{"formula": "La5N4Sb", "sg": "C2/m", "case": "-1.5% (010) biaxial strain", "xc": "PBEsol", "unit-cell parameter a [Å]": 12.12, "unit-cell edge length b [Å]": 3.725, "unit-cell parameter c [Å]": 10.71, "D_calc [g/cm^3]": 6.722, "average nearest-neighbor distance ⟨dNN⟩ [Å]": 2.536, "distance from nitrogen to the closest atom in its first coordination shell [Å]": 2.388}
{"formula": "B3 AlP", "case": "at 1.5 GPa", "xc": "PBEsol", "unit-cell parameter a [Å]": 5.437, "D_calc [g/cm^3]": 2.395, "average nearest-neighbor distance ⟨dNN⟩ [Å]": 2.354, "distance from aluminum to the closest atom in its first coordination shell [Å]": 2.354, "longest Al–neighbour distance in the first coordination sphere [Å]": 2.354, "volumetric strain [%]": -1.656, "measured": "AlP (F-43m) at ambient pressure: a = 5.462 Å; AlP (cubic, F-43m) at ambient pressure: density = 2.4 g/cm³ (300 K)"}
{"formula": "AuNi3", "sg": "Imm2", "case": "+1% (010) biaxial strain", "xc": "PBEsol", "unit-cell parameter a [Å]": 2.694, "unit-cell edge length b [Å]": 8.343, "unit-cell parameter c [Å]": 4.387, "D_calc [g/cm^3]": 12.57, "average nearest-neighbor distance ⟨dNN⟩ [Å]": 2.490, "distance from gold to the closest atom in its first coordination shell [Å]": 2.560}
{"formula": "CoPt3GeSi3", "sg": "Pm", "xc": "r²SCAN", "unit-cell parameter a [Å]": 5.462, "unit-cell edge length b [Å]": 3.542, "unit-cell parameter c [Å]": 5.986, "D_calc [g/cm^3]": 11.49, "average nearest-neighbor distance ⟨dNN⟩ [Å]": 2.363, "conventional unit-cell parameter β [°]": 90.41}
{"formula": "Ni4Sc3Ge4", "sg": "Immm", "xc": "PBE", "unit-cell parameter a [Å]": 3.913, "unit-cell edge length b [Å]": 6.623, "unit-cell parameter c [Å]": 12.93}
{"formula": "Sn2CuAgNi4", "sg": "R-3m", "case": "-0.75% (10-10) biaxial strain", "xc": "PBE", "unit-cell parameter a [Å]": 4.328, "unit-cell parameter c [Å]": 21.05, "D_calc [g/cm^3]": 9.478, "average nearest-neighbor distance ⟨dNN⟩ [Å]": 2.561, "distance from tin to the closest atom in its first coordination shell [Å]": 2.561, "longest Sn–neighbour distance in the first coordination sphere [Å]": 3.099}
{"formula": "ordered In0.5Ga0.5Se", "case": "sheet", "xc": "r²SCAN", "unit-cell parameter a [Å]": 3.895, "average nearest-neighbor distance ⟨dNN⟩ [Å]": 2.562, "thickness between the outermost atoms [Å]": 5.070, "distance from gallium to the closest atom in its first coordination shell [Å]": 2.508, "longest Ga–neighbour distance in the first coordination sphere [Å]": 2.621}
{"formula": "ordered Bi2S1.5Te1.5", "sg": "Cm", "case": "+2.4% (100) biaxial strain", "xc": "PBE+D3(BJ)", "unit-cell parameter a [Å]": 18.88, "unit-cell edge length b [Å]": 4.295, "unit-cell parameter c [Å]": 7.422, "D_calc [g/cm^3]": 7.322, "average nearest-neighbor distance ⟨dNN⟩ [Å]": 2.938, "distance from bismuth to the closest atom in its first coordination shell [Å]": 2.769}
{"formula": "Al4Ni3Co", "sg": "P4/mmm", "case": "-1.5% (001) biaxial strain", "xc": "PBEsol", "unit-cell parameter a [Å]": 3.978, "unit-cell parameter c [Å]": 5.831, "D_calc [g/cm^3]": 6.171, "average nearest-neighbor distance ⟨dNN⟩ [Å]": 2.463, "distance from cobalt to the closest atom in its first coordination shell [Å]": 2.460, "longest Co–neighbour distance in the first coordination sphere [Å]": 2.460}
{"formula": "CoFe3B2", "sg": "Fmm2", "case": "+0.8% uniaxial deformation along [010]", "xc": "PBE", "unit-cell parameter a [Å]": 4.203, "unit-cell edge length b [Å]": 7.142, "unit-cell parameter c [Å]": 7.134, "D_calc [g/cm^3]": 7.696, "average nearest-neighbor distance ⟨dNN⟩ [Å]": 2.137, "distance from cobalt to the closest atom in its first coordination shell [Å]": 2.150}
{"formula": "NiScO3", "sg": "P4mm", "xc": "PBEsol", "unit-cell parameter a [Å]": 3.571, "unit-cell parameter c [Å]": 4.080, "D_calc [g/cm^3]": 4.839, "average nearest-neighbor distance ⟨dNN⟩ [Å]": 1.903, "distance from oxygen to the closest atom in its first coordination shell [Å]": 1.818, "longest O–neighbour distance in the first coordination sphere [Å]": 1.918}
{"formula": "WZrNa2S4", "sg": "P-6m2", "case": "+1% (11-20) biaxial strain", "xc": "PBE", "unit-cell parameter a [Å]": 3.540, "unit-cell parameter c [Å]": 14.28, "D_calc [g/cm^3]": 4.866, "average nearest-neighbor distance ⟨dNN⟩ [Å]": 2.598, "distance from zirconium to the closest atom in its first coordination shell [Å]": 2.604, "longest Zr–neighbour distance in the first coordination sphere [Å]": 2.617}
{"formula": "AlScO3", "sg": "R-3c", "case": "at 10 GPa", "xc": "PBEsol", "unit-cell parameter a [Å]": 5.059, "unit-cell parameter c [Å]": 12.16, "D_calc [g/cm^3]": 4.433, "average nearest-neighbor distance ⟨dNN⟩ [Å]": 1.884, "distance from scandium to the closest atom in its first coordination shell [Å]": 2.008, "longest Sc–neighbour distance in the first coordination sphere [Å]": 2.008, "measured": "AlScO3 (perovskite, Pnma) at ambient pressure: density = 4.28 g/cm³"}
{"formula": "ordered Sn0.4Si0.6", "sg": "Cm", "case": "-1% (001) biaxial strain", "xc": "PBEsol", "unit-cell parameter a [Å]": 21.30, "unit-cell edge length b [Å]": 4.112, "unit-cell parameter c [Å]": 5.926, "D_calc [g/cm^3]": 4.273, "average nearest-neighbor distance ⟨dNN⟩ [Å]": 2.454, "distance from tin to the closest atom in its first coordination shell [Å]": 2.563}
{"formula": "NiCoIr2Si4", "sg": "Pm", "xc": "PBE", "unit-cell parameter a [Å]": 5.339, "unit-cell edge length b [Å]": 3.316, "unit-cell parameter c [Å]": 6.056, "D_calc [g/cm^3]": 9.518, "average nearest-neighbor distance ⟨dNN⟩ [Å]": 2.351, "conventional unit-cell parameter β [°]": 90.19}
{"formula": "W3MoS3Se5", "sg": "P3m1", "case": "-1.2% biaxial strain in the (0001) plane", "xc": "PBE+D3(BJ)", "unit-cell parameter a [Å]": 3.191, "unit-cell parameter c [Å]": 25.19, "D_calc [g/cm^3]": 8.512, "average nearest-neighbor distance ⟨dNN⟩ [Å]": 2.464, "distance from sulfur to the closest atom in its first coordination shell [Å]": 2.408, "longest S–neighbour distance in the first coordination sphere [Å]": 2.408}
{"formula": "Li5PS4Cl2", "sg": "Amm2", "case": "+0.5% (001) biaxial strain", "xc": "r²SCAN", "unit-cell parameter a [Å]": 7.200, "unit-cell edge length b [Å]": 10.42, "D_calc [g/cm^3]": 1.980, "average nearest-neighbor distance ⟨dNN⟩ [Å]": 2.223, "distance from sulfur to the closest atom in its first coordination shell [Å]": 2.051, "longest S–neighbour distance in the first coordination sphere [Å]": 2.053}
{"formula": "MoTe2", "sg": "P21/m", "xc": "rev-vdW-DF2", "unit-cell parameter a [Å]": 6.350, "unit-cell edge length b [Å]": 3.502, "unit-cell parameter c [Å]": 13.77, "D_calc [g/cm^3]": 7.626, "average nearest-neighbor distance ⟨dNN⟩ [Å]": 2.745, "conventional unit-cell parameter β [°]": 93.17, "measured": "a = 6.335, b = 3.471, c = 13.853 Å (monoclinic 1T', powder, 300 K, X-ray pair distribution function refinement, on the paper's own axes), density = 7.67 g/cm³ (β, monoclinic)"}
{"formula": "AlGa5P6", "sg": "Cm", "xc": "PBEsol", "unit-cell parameter a [Å]": 6.665, "unit-cell edge length b [Å]": 11.54, "unit-cell parameter c [Å]": 6.665, "D_calc [g/cm^3]": 3.856, "average nearest-neighbor distance ⟨dNN⟩ [Å]": 2.355, "conventional unit-cell parameter β [°]": 109.5}
{"formula": "MnY2BaO5", "sg": "I4/mcm", "xc": "PBE+U", "unit-cell parameter a [Å]": 6.607, "unit-cell parameter c [Å]": 11.77}
{"formula": "GaIn5N6", "sg": "P3m1", "case": "-2.4% uniaxial strain along [0001]", "xc": "PBEsol", "unit-cell parameter a [Å]": 3.504, "unit-cell parameter c [Å]": 16.55, "D_calc [g/cm^3]": 6.868, "average nearest-neighbor distance ⟨dNN⟩ [Å]": 2.094, "distance from nitrogen to the closest atom in its first coordination shell [Å]": 1.919, "longest N–neighbour distance in the first coordination sphere [Å]": 2.165}
{"formula": "Zr6CN5", "sg": "C2/m", "case": "+1% biaxial strain in the (010) plane", "xc": "PBE", "unit-cell parameter a [Å]": 10.42, "unit-cell edge length b [Å]": 4.598, "unit-cell parameter c [Å]": 6.594, "D_calc [g/cm^3]": 6.971, "average nearest-neighbor distance ⟨dNN⟩ [Å]": 2.299, "distance from carbon to the closest atom in its first coordination shell [Å]": 2.299}
{"formula": "RbCuAl2O4", "sg": "P-6m2", "case": "at 9 GPa", "xc": "PBEsol", "unit-cell parameter a [Å]": 2.868, "unit-cell parameter c [Å]": 12.31, "D_calc [g/cm^3]": 5.057, "average nearest-neighbor distance ⟨dNN⟩ [Å]": 1.941, "mean bond length between the Rb site and its 2 nearest neighbours [Å]": 2.417}
{"formula": "ordered Sn0.5Si0.5", "sg": "F-43m", "case": "-4.5% (111) biaxial strain", "xc": "PBEsol", "unit-cell parameter a [Å]": 5.868, "D_calc [g/cm^3]": 4.841, "average nearest-neighbor distance ⟨dNN⟩ [Å]": 2.530, "distance from tin to the closest atom in its first coordination shell [Å]": 2.530, "longest Sn–neighbour distance in the first coordination sphere [Å]": 2.579, "ε⊥ (normal to the (111) plane) [%]": 2.437}
{"formula": "AlMoTi2C2", "sg": "P63mc", "case": "-3% (11-20) biaxial strain", "xc": "r²SCAN", "unit-cell parameter a [Å]": 2.989, "unit-cell parameter c [Å]": 17.97, "D_calc [g/cm^3]": 5.665, "average nearest-neighbor distance ⟨dNN⟩ [Å]": 2.171, "distance from carbon to the closest atom in its first coordination shell [Å]": 2.035, "longest C–neighbour distance in the first coordination sphere [Å]": 2.187}
{"formula": "Ti3WSi4", "sg": "Pmm2", "xc": "r²SCAN", "unit-cell parameter a [Å]": 3.003, "unit-cell edge length b [Å]": 8.127, "unit-cell parameter c [Å]": 4.835, "D_calc [g/cm^3]": 6.188, "average nearest-neighbor distance ⟨dNN⟩ [Å]": 2.616, "distance from tungsten to the closest atom in its first coordination shell [Å]": 2.592}
{"formula": "ordered Mo0.5W0.5Ru2Co", "sg": "P-6m2", "case": "-1% (0001) biaxial strain", "xc": "PBE", "unit-cell parameter a [Å]": 2.706, "unit-cell parameter c [Å]": 17.12, "D_calc [g/cm^3]": 12.27, "average nearest-neighbor distance ⟨dNN⟩ [Å]": 2.603, "distance from cobalt to the closest atom in its first coordination shell [Å]": 2.569, "longest Co–neighbour distance in the first coordination sphere [Å]": 2.706}
{"formula": "InSbTe3", "sg": "C2/m", "xc": "r²SCAN+D3(BJ)", "unit-cell parameter a [Å]": 20.54, "unit-cell edge length b [Å]": 4.248, "unit-cell parameter c [Å]": 7.358, "D_calc [g/cm^3]": 6.457, "average nearest-neighbor distance ⟨dNN⟩ [Å]": 2.967, "conventional unit-cell parameter β [°]": 97.07}
{"formula": "V3TaN4", "sg": "R-3m", "case": "at 1.5 GPa", "xc": "r²SCAN", "unit-cell parameter a [Å]": 2.950, "unit-cell parameter c [Å]": 29.05, "D_calc [g/cm^3]": 8.870, "average nearest-neighbor distance ⟨dNN⟩ [Å]": 2.077, "mean bond length between the V site and its 6 nearest neighbours [Å]": 2.066}
{"formula": "PdCo3", "sg": "P-3m1", "case": "+3% uniaxial deformation along [0001]", "xc": "PBEsol", "unit-cell parameter a [Å]": 2.543, "unit-cell parameter c [Å]": 33.66, "D_calc [g/cm^3]": 9.982, "average nearest-neighbor distance ⟨dNN⟩ [Å]": 2.487, "distance from cobalt to the closest atom in its first coordination shell [Å]": 2.442, "longest Co–neighbour distance in the first coordination sphere [Å]": 2.674}
{"formula": "orthorhombic HfCaO3", "case": "+0.5% (100) biaxial strain", "xc": "LDA", "unit-cell parameter a [Å]": 5.643, "unit-cell edge length b [Å]": 7.889, "unit-cell parameter c [Å]": 5.500, "D_calc [g/cm^3]": 7.232, "average nearest-neighbor distance ⟨dNN⟩ [Å]": 2.107, "distance from hafnium to the closest atom in its first coordination shell [Å]": 2.056, "measured": "HfCaO3 (Pnma): a = 5.733, b = 7.98, c = 5.57 Å (powder, X-ray diffraction, on the paper's own axes)"}
{"formula": "Ni3Co3Mn2", "sg": "P-4m2", "case": "+2% uniaxial deformation along [001]", "xc": "PBE", "unit-cell parameter a [Å]": 3.542, "unit-cell parameter c [Å]": 7.124, "D_calc [g/cm^3]": 8.600, "average nearest-neighbor distance ⟨dNN⟩ [Å]": 2.497, "distance from nickel to the closest atom in its first coordination shell [Å]": 2.504, "longest Ni–neighbour distance in the first coordination sphere [Å]": 2.533}